Calculated properties

FeCoP in P4/nmm was studied in DFT (r2SCAN), where its volume per atom equals 11 Å³/atom.
Within DFT (r2SCAN), K2PtP2 in Cmcm is found to have a calculated minimum direct band gap of 0.85 eV.
EuPtBi in Pnma was studied in DFT (PBE), where its volume per atom equals 25 Å³/atom.
Within DFT (r2SCAN), LuPtSn in P-62m is found to have a rigidity modulus of 61 GPa and a modulus of elasticity of 158 GPa.
In experiments on MoBr3 (Pmmn), the volume is 28.53 Å³/atom (diffraction). MoBr3 in Pm-3m was studied in r2SCAN+U, where its volume per atom equals 36 Å³/atom.
Within r2SCAN+U, Sr3MnO4 in Fmmm is found to have an E_form of -2.7 eV atom⁻¹.
When LiV3O6(TeO3)2 (P-1) is measured, the volume is 12.83 Å³/atom (120 K, diffraction). LiV3O6(TeO3)2 in P-1 was studied in DFT (r2SCAN), where its volume per atom equals 13 Å³/atom.
RbAu2Br6Cl in P-1 was studied in r2SCAN+rVV10, where its volume per atom equals 31 Å³/atom.
Within DFT (r2SCAN), YNi3ZnAl in P2/m is found to have a calculated band gap Eg of 0.0 eV.
PtCuBe2 in Fm-3m was studied in DFT-LDA, where its volume per atom equals 10 Å³/atom.
MgZr3Nb5 in I4mm was studied in DFT (r2SCAN), where its K0 equals 102 GPa.
RaSrCrSbO6 in F-43m was studied in DFT (r2SCAN), where its ρ equals 7.45 g/cm^3 and its cohesion energy equals 5.09 eV atom⁻¹.
VNi6Rh in Cmmm was studied in DFT (r2SCAN), where its largest local moment equals 0.56 μ_B, its Js equals 0.31 T and its modulus of the electron spin polarization P(EF) equals 51 %.
Within DFT (r2SCAN), Ta3As2Te2 in R3m is found to have a calculated band gap Eg of 0.0 eV.
NaCaAl4 in F-43m (compare: mixture) was studied in BEEF-vdW against the same mixture, where its E(compound) − E(competing-phase mixture) in BEEF-vdW equals 49 meV per atom.
Fr2HfCl6 in Fm-3m was studied in HSEsol, where its net magnetic moment μ equals 0.0 μB per atom.
Within DFT (r2SCAN), Ce4ZrO10 in R-3m is found to have an E_form of -3.7 eV atom⁻¹.
ThZr2SbO4 in P4/mmm was studied in DFT (r2SCAN), where its ρ equals 8.04 g/cm^3, its cohesion energy equals 6.99 eV atom⁻¹ and its electronic DOS g(EF) equals 0.148 per eV per atom.
As measured, AgNbO3 (Pbcm) has a volume of 12.15 Å³/atom (292 K, diffraction). AgNbO3 in Im-3 was studied in DFT (r2SCAN), where its volume per atom equals 12 Å³/atom.
Within DFT (r2SCAN), CrTiS2 in P2_1/m is found to have a volume per atom of 16 Å³/atom.
Within DFT (r2SCAN), LiScMgPt in P4/nmm is found to have a volume per atom of 17 Å³/atom.
cubic perovskite CsCaBr3 was studied in r2SCAN+rVV10, where its rigidity modulus equals 13.7 GPa and its modulus of elasticity equals 35 GPa.
Sb2C6AsF9 in P1 was studied in r2SCAN+rVV10, where its rigidity modulus equals 31 GPa and its modulus of elasticity equals 76 GPa.
PtI2 in Im-3m was studied in hybrid DFT (HSE06), where its calculated band gap Eg equals 0.8 eV.
Within DFT (PBE), LiB3 in P4/mbm is found to have a volume per atom of 9 Å³/atom.
Within DFT (PBE), CaNiC2 in Amm2 is found to have an E_form of -0.2 eV atom⁻¹.
CsCr3As3 in P21/m (no spin) was studied in r2SCAN+rVV10, where its ρ equals 5.29 g/cm^3, its cohesion energy equals 3.22 eV atom⁻¹ and its electronic DOS g(EF) equals 0.28 per eV per atom.
BiCdO2I in I4mm was studied in G0W0 from r2SCAN (with r2SCAN's spin-orbit coupling added), where its calculated lowest direct energy gap at the G0W0 level including spin–orbit interaction equals 2.65 eV and its calculated minimum direct gap minus fundamental gap from G0W0 with spin-orbit coupling equals 0.02 eV.
GdAu6Si2 in I4/mmm was studied in DFT (PBE), where its largest local moment equals 6.93 μ_B, its Js equals 0.00 T, its modulus of the electron spin polarization P(EF) equals 0.0 % and its energy change from FM to the most stable non-FM ordering equals -3 meV per magnetic atom.
Within DFT (r2SCAN), AlTiTaO6 in P2 is found to have an E_form of -3.2 eV atom⁻¹.
ordered Ca3W0.5Mo0.5O6 in R3 was studied in DFT (r2SCAN), where its net magnetic moment μ equals 0.0 μB per atom.
Within r2SCAN+D4, CN2S2Cl2 in Pbcm is found to have a net magnetic moment μ of 0.0 μB per atom.